DFT results

crystal  space group  system  experimental value  functional  result
monoclinic Cr2 Cs2 O7  C2/m  -  -  r2SCAN  total magnetic moment per atom 0.00 μ_B/atom
tetragonal Be1 Na2 O4 Ti1  I-4  -  -  r2SCAN  cell volume per atom 11.8 Å^3/atom
ilmenite-type NiMnO3  R-3  -  -  r²SCAN+rVV10  m<sub>e</sub>* 3.04 m_0
tetragonal Be2 O4 Si2 Th3  I4/mmm  -  -  r2SCAN  rigidity modulus 76.2 GPa; elastic modulus 192 GPa
MgPt3  Pm-3m  -  MgPt3 (P4/mmm): volume 14.00 Å³/atom (diffraction)  r2SCAN  cell volume per atom 15.3 Å^3/atom
orthorhombic O4 Rb2 W1  Fddd  -  -  r2SCAN  enthalpy of formation -2.35 eV/atom
monoclinic Br1 Nb1 O2  P2<sub>1</sub>/m  -  -  a calculation of effective masses (r²SCAN on HSE06+D3's structure, without spin-orbit coupling)  effective hole mass m<sub>h</sub>* along the direction of smallest mass 0.98 m_0; hole effective mass in the heaviest direction 5.85 m_0; energy separation between the highest and second-highest valence bands at the VBM k-point 0.40 eV; minimum energy separation to the next conduction band for states near the CBM 0.07 eV; minimum VB1–VB2 splitting over states near the VBM 0.07 eV
CaSn(BO3)2  R-3  carriers: electrons  -  PBEsol, with HSE06's band energies  mobility of electrons along the most favourable axis, calculated with full matrix elements 43 cm²/(V s); ab-plane electron mobility μ<sub>e</sub> for tetragonal, trigonal or hexagonal symmetry 43 cm²/(V s); μ<sub>e</sub> ∥ c in a uniaxial crystal 21 cm²/(V s); product of the electron mobility and the 3/2 power of the relative DOS effective mass 22 cm²/(V s); electron transport lifetime τ<sub>tr</sub> 15 fs; n-type Seebeck coefficient magnitude predicted by that model for 10¹⁸ carriers/cm³ 400 μV/K
cubic Al1 Re1 Ru1 W1  F-43m  -  -  r2SCAN  calculated density 14.32 g/cm3; signed distance to the hull of all other phases (positive above) 60 meV/atom; cohesive energy 6.68 eV/atom; Fermi-level density of states 0.17 per eV per atom
tetragonal Ga2 Mg5 Sn1  P4/mmm  -  -  r²SCAN, from the optical spectrum  Drude plasma frequency 7.77 eV
tetragonal Ag1 H2 Pd2  I4/mmm  element: H  -  PBEsol, harmonic  H RMS thermal displacement per Cartesian direction at 298 K from PBEsol 0.222 Å
tetragonal Ba1 Eu2 O5 Si1  I4/mcm  -  -  r²SCAN, quasi-harmonic to first order  α<sub>V</sub>/3 at 300 K (r2SCAN) 15.5 ppm/°C; mean α<sub>L</sub> (r²SCAN, 300–1000 K) 16.5 ppm/°C; mode-averaged Grüneisen parameter at 300 K calculated with the r²SCAN functional 1.93; α<sub>V</sub> B<sub>T</sub> (300 K, r²SCAN) 4.33 MPa/K
Li5AgAs2  R-3m  -  -  HSE06  total magnetic moment per atom 0.00 μ_B/atom
triclinic Bi1 Cl4 Na1  P-1  -  -  r2SCAN  optical dielectric constant 3.75
K2NiP  Cmcm  -  -  r2SCAN  cell volume per atom 25.4 Å^3/atom
orthorhombic P2 Rb2 S6  Immm  -  -  r²SCAN+rVV10  m<sub>e</sub>* 0.90 m_0